Calculated properties

Formula, Symmetry, System, Method, Remark, Result, experiment
Sn2ClF5, "I4mm, no. 107", -, SCAN0, -, volume per atom 21.9 Å³/atom, -
RbPN2, Fd-3m, -, TASK, doubtful, average electron effective mass 0.43 mₑ, -
ScZrRuAu, "P4mm, no. 99", cell parameters taken from ScZrRuRh, PBEsol, doubtful, mean carrier speed at the Fermi energy 4.221 10⁵ m/s, -
Sr2SbI, "R-3m, no. 166", -, SCAN+rVV10, -, average electron effective mass 0.38 mₑ, -
ErCoZn, "Imma, no. 74", -, MGGAC, -, computed Eg 0.00 eV, -
Nb2TiAu2, "I4/mmm, no. 139", -, r2SCAN, -, ρ0λ along c 20.91 10⁻¹⁶ Ω m², -
CdThBr6, "C2/m, no. 12", -, r²SCAN+D3(BJ), without LO-TO splitting, highest Γ-point phonon frequency 193 1/cm, -
LaY3Ag2, "P4/mmm, no. 123", -, PBEsol, -, incompressibility 51 GPa, -
Zr2Pt2GeSn, R3m, -, PET-MAD-S 1.6 (machine-learned potential), -, Voigt–Reuss–Hill shear modulus 53.01 GPa; polycrystalline Young's modulus (Hill) 140.5 GPa; elastic constant C11 209.7 GPa; elastic constant C12 99.20 GPa; elastic constant C13 92.72 GPa; elastic constant C33 217.6 GPa, -
zinc-blende gallium nitride, -, -, r2SCAN, without LO-TO splitting, highest Γ-point phonon frequency 546 1/cm, highest zone-centre phonon = 552 cm⁻¹
K2BrI, "R-3m, no. 166", -, PBEsol, -, frequency of the lowest Γ-point optical mode (negative values denote imaginary frequencies) 59.86 1/cm, -
AcInSe2, "P21/m, no. 11", cell parameters taken from AcInTe2, r²SCANh, -, computed Eg 2.11 eV, -